- NaCN in Imm2: r²SCAN+rVV10 holes' distance to the next band at their edge 1.58 eV, electrons' least distance to the next band, among the states near their edge 0.68 eV, least vertical distance from the holes' band to the next, near its edge 1.05 eV
- AgZn2InTe4 in I-42m: DD-r²SCANH with spin-orbit coupling theoretical band gap 1.4 eV
- NaMgSb in P4/nmm: an independent-particle absorption spectrum (r²SCAN+rVV10, shifted to HSE06's gap) birefringence at 589 nm 0.167, refractive index at 589 nm 3.43, theoretical height of the onset of absorption above the band gap 0.47 eV
- AgSiF5 in I-4: r²SCAN+rVV10 theoretical Kane energy of the transition across the least direct gap 0.02 eV
- β-K2CO3 in C2/c: r²SCAN volume 16 Å³ per atom [measured: K2CO3 (P21/c): volume 15.66 Å³/atom (diffraction)]
- Rb2Se3 in Cmc21: r²SCAN+rVV10 theoretical band gap 1.0 eV
- Zr2Al in I4/mmm: PBE net magnetic moment 0.0 μB per atom
- double perovskite Ba2LuTaO6: a calculation of effective masses (r²SCAN on HSE06's structure, without spin-orbit coupling) mean hole mass 1.82 mₑ, density-of-states mass of the electrons 2.41 mₑ, electron mass in the lightest direction 0.66 mₑ, electron mass in the heaviest direction 0.66 mₑ, electrons' distance to the next band at their edge 0.00 eV, density-of-states mass of the holes 5.76 mₑ
- KAu3S2 in P-3m1: r²SCAN with spin-orbit coupling spin splitting at the valence edge in r2SCAN 0.000 meV, Rashba coefficient of the valence edge in r2SCAN 0.00 eV Å, spin splitting at the conduction edge in r2SCAN 0.000 meV, Rashba coefficient of the conduction edge in r2SCAN 0.00 eV Å, valley splitting of the valence edge in r2SCAN 0.000 meV
- Ag5Cu3S4 in R-3m: r²SCAN volume 19 Å³ per atom
- YSbTe in P4/nmm: rev-vdW-DF2 volume 28 Å³ per atom
- Hg(CNO)2 in R-3m: HSE06 theoretical least direct gap 5.37 eV